{"compound": "orthorhombic Ba2YCu3O7", "space_group": "Pmmm", "method": "r2SCAN", "volume per atom [A^3/atom]": 13.2, "experiment": "volume = 13.28 Å³/atom (diffraction)"}
{"compound": "hexagonal YZnPb", "space_group": "P6_3mc", "method": "r2SCAN", "volume per atom [A^3/atom]": 23.5}
{"compound": "triclinic Li4Cu3Cr6Se12", "space_group": "P1", "method": "r²SCAN+rVV10", "volume per atom [A^3/atom]": 18.2}
{"compound": "monoclinic Sr2Sb2O2Se3", "space_group": "C2/m", "method": "r2SCAN", "volume per atom [A^3/atom]": 24.0, "experiment": "Sr2Sb2O2Se3 (P21/c): volume = 24.05 Å³/atom (295 K, diffraction)"}